We ran SevenNet-0 (machine-learned potential) on GaCoNb [No. 189] (remark: doubtful: it relaxed to a cell whose proportions differ from the given one's by over 8%) and found that its Voigt–Reuss–Hill shear modulus is 44.78 GPa, its modulus of elasticity (Hill average) is 123.6 GPa, its elastic constant C11 is 238.0 GPa, its elastic constant C12 is 144.7 GPa, its elastic constant C13 is 155.5 GPa and its elastic constant C33 is 181.5 GPa. When CsAcSe2 [P63/mmc] is calculated with PBEsol, the Voigt–Reuss–Hill shear modulus is 16.88 GPa, the modulus of elasticity (Hill average) is 43.02 GPa, the elastic constant C11 is 56.36 GPa, the elastic constant C12 is 22.01 GPa and the elastic constant C13 is 19.80 GPa. When Mo3VB4 [No. 2] is calculated with PET-OMAD-S (machine-learned potential), the Voigt–Reuss–Hill shear modulus is 164.6 GPa, the modulus of elasticity (Hill average) is 412.9 GPa, the maximum phonon frequency at Γ (simulation cell) is 733.0 cm⁻¹, the relative energy vs. Pm ordering is 4.226 meV/atom, the νH is 0.254 and the longitudinal wave velocity of the polycrystalline aggregate is 7.889 km s⁻¹. We ran PBEsol on CdHg3S3Te [R3m] and found that its Voigt–Reuss–Hill shear modulus is 14.45 GPa, its modulus of elasticity (Hill average) is 39.77 GPa, its elastic constant C11 is 76.06 GPa, its elastic constant C12 is 42.73 GPa, its elastic constant C13 is 40.50 GPa and its elastic constant C33 is 84.48 GPa. When CaSiF6 [R-3] is calculated with PET-MAD-S 1.6 (machine-learned potential), the Voigt–Reuss–Hill shear modulus is 19.74 GPa, the modulus of elasticity (Hill average) is 39.90 GPa, the elastic constant C11 is 38.11 GPa, the elastic constant C12 is -16.16 GPa, the elastic constant C13 is 12.80 GPa and the elastic constant C33 is 51.47 GPa. When seifertite (SiO2) is calculated with PBEsol, the Voigt–Reuss–Hill shear modulus is 220.4 GPa, the modulus of elasticity (Hill average) is 534.3 GPa, the νH is 0.212, the longitudinal wave velocity of the polycrystalline aggregate is 11.82 km s⁻¹ and the S-wave velocity of the polycrystalline material is 7.147 km s⁻¹. When SiO2 (amorphous) is measured, the Poisson's ratio is 0.17 and the transverse speed of sound is 3764 m/s (293 K). When SiO2 (amorphous, fused quartz) is measured, the shear modulus is 31.2 GPa (298 K) and the Young's modulus is 70 GPa. When SiO2 (quartz, P3121) is measured, the longitudinal speed of sound is 5900 m/s, or 5.9 km/s. When Lu2OS2 [No. 14] is calculated with SevenNet-0 (machine-learned potential), the Voigt–Reuss–Hill shear modulus is 40.24 GPa, the modulus of elasticity (Hill average) is 105.1 GPa, the νH is 0.306, the longitudinal wave velocity of the polycrystalline aggregate is 4.282 km s⁻¹, the S-wave velocity of the polycrystalline material is 2.264 km s⁻¹ and the θD from elastic constants is 286.5 K. When Ag3Pt4Ni [No. 156] is calculated with MACE-MPA-0 (machine-learned potential), the Voigt–Reuss–Hill shear modulus is 41.07 GPa, the modulus of elasticity (Hill average) is 113.0 GPa, the elastic constant C11 is 230.6 GPa, the elastic constant C12 is 139.7 GPa, the elastic constant C13 is 99.00 GPa and the elastic constant C33 is 237.4 GPa. We ran PET-OMAD-S (machine-learned potential) on tetragonal TlInSe2 [I4/mcm] and found that its Voigt–Reuss–Hill shear modulus is 14.76 GPa, its modulus of elasticity (Hill average) is 37.69 GPa, its elastic constant C11 is 46.01 GPa, its elastic constant C12 is 17.44 GPa, its elastic constant C13 is 13.78 GPa and its elastic constant C33 is 75.69 GPa. Experiment gives it a C11 of 42.11 GPa (single crystal, ultrasonic pulse-echo overlap), a C12 of 12.59 GPa (single crystal, ultrasonic pulse-echo overlap), a C13 of 8.93 GPa (single crystal, ultrasonic pulse-echo overlap) and a C33 of 83.54 GPa (single crystal, ultrasonic pulse-echo overlap). We ran PBEsol on K3SiTe3 [C2/m] and found that its Voigt–Reuss–Hill shear modulus is 9.11 GPa, its modulus of elasticity (Hill average) is 22.85 GPa, its νH is 0.255, its longitudinal wave velocity of the polycrystalline aggregate is 2.836 km s⁻¹ and its S-wave velocity of the polycrystalline material is 1.627 km s⁻¹. When Zn4RuY [No. 216] is calculated with PET-OMAD-S (machine-learned potential), the Voigt–Reuss–Hill shear modulus is 52.97 GPa, the modulus of elasticity (Hill average) is 138.5 GPa, the elastic constant C11 is 193.8 GPa, the elastic constant C12 is 83.27 GPa, the elastic constant C44 is 51.50 GPa and the νH is 0.308. When Cu4CoNb [No. 216] is calculated with PET-OMat-S (machine-learned potential), the Voigt–Reuss–Hill shear modulus is 62.67 GPa, the modulus of elasticity (Hill average) is 166.7 GPa, the elastic constant C11 is 262.8 GPa, the elastic constant C12 is 114.1 GPa, the elastic constant C44 is 55.90 GPa and the νH is 0.330. When PtSiS [No. 29] is calculated with MACE-MPA-0 (machine-learned potential), the Voigt–Reuss–Hill shear modulus is 65.40 GPa, the modulus of elasticity (Hill average) is 170.9 GPa, the νH is 0.307, the longitudinal wave velocity of the polycrystalline aggregate is 5.264 km s⁻¹, the S-wave velocity of the polycrystalline material is 2.780 km s⁻¹ and the θD from elastic constants is 362.0 K. We ran MACE-MPA-0 (machine-learned potential) on Cu4MoTi5 [No. 123] and found that its Voigt–Reuss–Hill shear modulus is 41.66 GPa, its modulus of elasticity (Hill average) is 112.4 GPa, its elastic constant C11 is 171.4 GPa, its elastic constant C12 is 120.4 GPa, its elastic constant C13 is 105.0 GPa and its elastic constant C33 is 132.3 GPa. When TiOsFeAl [F-43m] is calculated with PET-OMat-S (machine-learned potential), the Voigt–Reuss–Hill shear modulus is 94.96 GPa, the modulus of elasticity (Hill average) is 246.1 GPa, the elastic constant C11 is 297.1 GPa, the elastic constant C12 is 152.4 GPa, the elastic constant C44 is 113.9 GPa and the νH is 0.296. We ran LDA on Cd2HgSSe2 [No. 8] and found that its Voigt–Reuss–Hill shear modulus is 16.32 GPa, its modulus of elasticity (Hill average) is 44.82 GPa, its νH is 0.373, its longitudinal wave velocity of the polycrystalline aggregate is 3.550 km s⁻¹, its S-wave velocity of the polycrystalline material is 1.597 km s⁻¹ and its θD from elastic constants is 179.6 K. When HfSe2 [No. 29] is calculated with r2SCAN, the Voigt–Reuss–Hill shear modulus is 41.21 GPa, the modulus of elasticity (Hill average) is 106.6 GPa, the νH is 0.293, the longitudinal wave velocity of the polycrystalline aggregate is 4.153 km s⁻¹ and the S-wave velocity of the polycrystalline material is 2.245 km s⁻¹. We ran SevenNet-0 (machine-learned potential) on Cu2ZnZrSe4 [I-42m] and found that its Voigt–Reuss–Hill shear modulus is 7.44 GPa, its modulus of elasticity (Hill average) is 21.37 GPa, its elastic constant C11 is 59.43 GPa, its elastic constant C12 is 58.79 GPa, its elastic constant C13 is 48.42 GPa and its elastic constant C33 is 63.31 GPa. We ran MACE-MPA-0 (machine-learned potential) on In3DyMg2 [No. 65] and found that its Voigt–Reuss–Hill shear modulus is 26.73 GPa, its modulus of elasticity (Hill average) is 67.82 GPa, its νH is 0.268, its longitudinal wave velocity of the polycrystalline aggregate is 3.636 km s⁻¹, its S-wave velocity of the polycrystalline material is 2.046 km s⁻¹ and its θD from elastic constants is 234.7 K. When Nb3ScC2P2 [No. 156] is calculated with MACE-MPA-0 (machine-learned potential), the Voigt–Reuss–Hill shear modulus is 110.8 GPa, the modulus of elasticity (Hill average) is 280.5 GPa, the elastic constant C11 is 318.8 GPa, the elastic constant C12 is 107.4 GPa, the elastic constant C13 is 152.7 GPa and the elastic constant C33 is 345.4 GPa. When Bi2Ti3ScP2 [No. 164] (2% unlike-species pairs, P3m1 ordering) is calculated with PET-OMAD-S (machine-learned potential), the Voigt–Reuss–Hill shear modulus is 51.46 GPa, the modulus of elasticity (Hill average) is 131.6 GPa, the maximum phonon frequency at Γ (simulation cell) is 405.0 cm⁻¹, the νH is 0.279, the longitudinal wave velocity of the polycrystalline aggregate is 4.796 km s⁻¹ and the S-wave velocity of the polycrystalline material is 2.656 km s⁻¹. We ran PET-MAD-S 1.6+D3(BJ) (machine-learned potential) on ScSeCl7 [P1] and found that its Voigt–Reuss–Hill shear modulus is 6.05 GPa, its modulus of elasticity (Hill average) is 15.30 GPa and its νH is 0.265. We ran LDA on LaO2 [Fm-3m] (remark: doubtful: the cell is unstable against strain in DFT) and found that its Voigt–Reuss–Hill shear modulus is 29.69 GPa, its modulus of elasticity (Hill average) is 83.04 GPa, its elastic constant C11 is 149.8 GPa, its elastic constant C12 is 129.3 GPa, its elastic constant C44 is 58.32 GPa and its νH is 0.398. We ran SevenNet-0 (machine-learned potential) on Al3Co2Mo [No. 123] (remark: doubtful: it relaxed to a cell whose proportions differ from the given one's by over 8%) and found that its Voigt–Reuss–Hill shear modulus is 53.14 GPa, its modulus of elasticity (Hill average) is 146.1 GPa, its elastic constant C11 is 227.7 GPa, its elastic constant C12 is 177.3 GPa, its elastic constant C13 is 173.6 GPa and its elastic constant C33 is 243.4 GPa. When AlGaHgSe3Te [No. 1] is calculated with PET-MAD-S 1.6 (machine-learned potential), the Voigt–Reuss–Hill shear modulus is 19.75 GPa, the modulus of elasticity (Hill average) is 49.87 GPa, the νH is 0.263, the longitudinal wave velocity of the polycrystalline aggregate is 3.303 km s⁻¹, the S-wave velocity of the polycrystalline material is 1.874 km s⁻¹ and the θD from elastic constants is 204.5 K. When Cu2GeTe3 [Cm] (Cm order) is calculated with MACE-MPA-0 (machine-learned potential), the Voigt–Reuss–Hill shear modulus is 13.63 GPa, the modulus of elasticity (Hill average) is 36.87 GPa, the maximum phonon frequency at Γ (simulation cell) is 194.1 cm⁻¹, the relative energy vs. Imm2 ordering is 30.13 meV/atom, the νH is 0.352 and the longitudinal wave velocity of the polycrystalline aggregate is 3.220 km s⁻¹. We ran PBEsol on Zn2BaCs2S4 [No. 12] (lattice fixed to that of Cs2BaZn2Se4) and found that its Voigt–Reuss–Hill shear modulus is 7.01 GPa, its modulus of elasticity (Hill average) is 16.75 GPa, its νH is 0.195, its longitudinal wave velocity of the polycrystalline aggregate is 2.203 km s⁻¹ and its S-wave velocity of the polycrystalline material is 1.356 km s⁻¹. We ran SevenNet-l3i5 (machine-learned potential) on CoGeO3 [No. 155] and found that its Voigt–Reuss–Hill shear modulus is 59.62 GPa, its modulus of elasticity (Hill average) is 161.6 GPa, its elastic constant C11 is 281.7 GPa, its elastic constant C12 is 174.4 GPa, its elastic constant C13 is 119.9 GPa and its elastic constant C33 is 289.4 GPa. We ran MACE-MPA-0 (machine-learned potential) on AlB2-type CrB2 [P6/mmm] and found that its Voigt–Reuss–Hill shear modulus is 172.7 GPa, its modulus of elasticity (Hill average) is 420.8 GPa, its elastic constant C11 is 591.2 GPa, its elastic constant C12 is 137.2 GPa, its elastic constant C13 is 101.5 GPa and its elastic constant C33 is 418.1 GPa. In experiments on it, the shear modulus is 175 GPa (single crystal, 300 K, rectangular parallelepiped resonance), the Young's modulus is 540 GPa, the C11 is 583.7 GPa (single crystal, 300 K, rectangular parallelepiped resonance), the C12 is 117.3 GPa (single crystal, 300 K, rectangular parallelepiped resonance), the C13 is 119.7 GPa (single crystal, 300 K, rectangular parallelepiped resonance) and the C33 is 343.3 GPa (single crystal, 300 K, rectangular parallelepiped resonance). We ran SevenNet-l3i5 (machine-learned potential) on HfAl2MgO6 [No. 146] and found that its Voigt–Reuss–Hill shear modulus is 94.52 GPa, its modulus of elasticity (Hill average) is 241.1 GPa, its elastic constant C11 is 345.7 GPa, its elastic constant C12 is 152.7 GPa, its elastic constant C13 is 93.96 GPa and its elastic constant C33 is 267.6 GPa. When C6F4S4 [No. 14] is calculated with PET-MAD-S 1.6+D3(BJ) (machine-learned potential), the Voigt–Reuss–Hill shear modulus is 6.44 GPa, the modulus of elasticity (Hill average) is 16.01 GPa and the νH is 0.244. We ran SevenNet-l3i5 (machine-learned potential) on AgCaSe2 [No. 123] and found that its Voigt–Reuss–Hill shear modulus is 19.46 GPa, its modulus of elasticity (Hill average) is 52.61 GPa, its elastic constant C11 is 88.75 GPa, its elastic constant C12 is 61.17 GPa, its elastic constant C13 is 29.49 GPa and its elastic constant C33 is 114.8 GPa.